Calculated properties

WMoP2I2 (Pmc21) was studied in optB88-vdW, where its D(E) averaged from about 0.4 eV below to about 0.4 eV above EF equals 0.583 states/eV per atom. VMo2WS8 (No. 156) (+3% uniaxial strain along [11-20], other dimensions held) was studied in PBE+D3(BJ), where its D(E) averaged from about 0.4 eV below to about 0.4 eV above EF equals 0.151 states/eV per atom, its degree of spin polarisation around EF equals -25.99 %, its max. atomic spin moment ms equals 0.732 Bohr magnetons, its E(ε) − E(0) equals 9.603 meV/atom and its tension-positive uniaxial stress equals 6.041 GPa. Pb2Si6C5Ge3 (No. 156) was studied in DFT-PBE (remark: doubtful: the average over energy may be far from the value at the Fermi level itself, and can even change the other way), where its D(E) averaged from about 0.4 eV below to about 0.4 eV above EF equals 0.264 states/eV per atom. Within DFT-PBEsol, Ni2PdGeSi2 (No. 99) (at 4 GPa) is found to have a D(E) averaged from about 0.4 eV below to about 0.4 eV above EF of 0.288 states/eV per atom. Pt2CoRuSi8 (No. 99) (on the lattice of RuCoNi2Si8) was studied in DFT-PBEsol, where its D(E) averaged from about 0.4 eV below to about 0.4 eV above EF equals 0.256 states/eV per atom. Within DFT-PBE, PtTiSi2 (No. 6) (+1% uniaxial strain along [100]) is found to have a D(E) averaged from about 0.4 eV below to about 0.4 eV above EF of 0.599 states/eV per atom. Within DFT (r2SCAN), ordered Zr0.25Ti0.75S2 (No. 115) is found to have a D(E) averaged from about 0.4 eV below to about 0.4 eV above EF of 0.130 states/eV per atom. ReMo3S7Te (No. 8) was studied in PBE+D3(BJ), where its D(E) averaged from about 0.4 eV below to about 0.4 eV above EF equals 0.232 states/eV per atom. Within DFT-PBEsol, TaHfCN (No. 25) is found to have a D(E) averaged from about 0.4 eV below to about 0.4 eV above EF of 0.616 states/eV per atom and an energy per atom referenced to the P3m1-ordered phase with 25% unlike pairs of 6.580 meV/atom. Within DFT (LDA), CuNiPtMo9 (No. 99) is found to have a D(E) averaged from about 0.4 eV below to about 0.4 eV above EF of 0.759 states/eV per atom. Within DFT (r2SCAN), Ga2AsN3 (R3) is found to have a D(E) averaged from about 0.4 eV below to about 0.4 eV above EF of 0.137 states/eV per atom. Within DFT-PBE, Pt4PdNi3Si8 (Pm) (-2.4% biaxial strain in the (001) plane, other dimensions held) is found to have a D(E) averaged from about 0.4 eV below to about 0.4 eV above EF of 0.250 states/eV per atom. CrN (I4/mmm) (-2.4% uniaxial strain along [110], other dimensions held) was studied in DFT-PBE, where its D(E) averaged from about 0.4 eV below to about 0.4 eV above EF equals 0.538 states/eV per atom, its max. atomic spin moment ms equals 2.291 Bohr magnetons, its E(ε) − E(0) equals 10.12 meV/atom and its tension-positive uniaxial stress equals -15.05 GPa. In experiments on unstrained CrN (orthorhombic, Pnma), the ordered moment is 2.4 μB (for Cr). Within DFT (LDA), VMoO5 (P4/n) is found to have a D(E) averaged from about 0.4 eV below to about 0.4 eV above EF of 0.233 states/eV per atom, a degree of spin polarisation around EF of 24.86 % and a max. atomic spin moment ms of 0.603 Bohr magnetons. Measurements on it find an ordered moment of 0.41 μB (for V, 2 K, neutron powder diffraction). SbVS4 (P-6m2) (spins alternating (0001) planes) was studied in DFT (LDA), where its D(E) averaged from about 0.4 eV below to about 0.4 eV above EF equals 0.603 states/eV per atom and its max. atomic spin moment ms equals 0.391 Bohr magnetons. NbW3Si8 (Cmmm) was studied in DFT-PBE (remark: doubtful: the k-mesh, or the interpolation on it, may be too coarse), where its D(E) averaged from about 0.4 eV below to about 0.4 eV above EF equals 0.232 states/eV per atom. Within DFT (r2SCAN), NbTaCN (No. 174) is found to have a D(E) averaged from about 0.4 eV below to about 0.4 eV above EF of 0.335 states/eV per atom. YBCO (YBa2Cu3O7) (+2% uniaxial strain along [100]) was studied in DFT (r2SCAN) (remark: doubtful), where its D(E) averaged from about 0.4 eV below to about 0.4 eV above EF equals 0.290 states/eV per atom and its E(ε) − E(0) equals 2.083 meV/atom. Ir3La (No. 166) (-0.8% biaxial strain in the (0001) plane) was studied in DFT-PBEsol (remark: doubtful: the average over energy may be far from the value at the Fermi level itself, and can even change the other way), where its D(E) averaged from about 0.4 eV below to about 0.4 eV above EF equals 0.865 states/eV per atom. Within DFT (LDA), NbMo2TiS8 (No. 156) (+2% biaxial strain in the (0001) plane) is found to have a D(E) averaged from about 0.4 eV below to about 0.4 eV above EF of 0.343 states/eV per atom. Within DFT (LDA), As2AlB3N6 (P3m1) (at 4 GPa) is found to have a D(E) averaged from about 0.4 eV below to about 0.4 eV above EF of 0.194 states/eV per atom. Within DFT-PBEsol, Nb2TaTi3C6 (No. 10) (+3% shear strain between [100] and [001]) is found to have a D(E) averaged from about 0.4 eV below to about 0.4 eV above EF of 0.299 states/eV per atom, an E(ε) − E(0) of 6.661 meV/atom and a shearing stress (τ) of 6.828 GPa. Within DFT-PBE, CrSr3N3 (No. 176) (+3% uniaxial strain along [1-100], other dimensions held) is found to have a D(E) averaged from about 0.4 eV below to about 0.4 eV above EF of 0.261 states/eV per atom, an E(ε) − E(0) of 3.216 meV/atom and a tension-positive uniaxial stress of 1.710 GPa. VNbTi2O8 (No. 12) (at 6 GPa) was studied in DFT (LDA), where its D(E) averaged from about 0.4 eV below to about 0.4 eV above EF equals 0.402 states/eV per atom, its degree of spin polarisation around EF equals 62.79 % and its max. atomic spin moment ms equals 1.158 Bohr magnetons.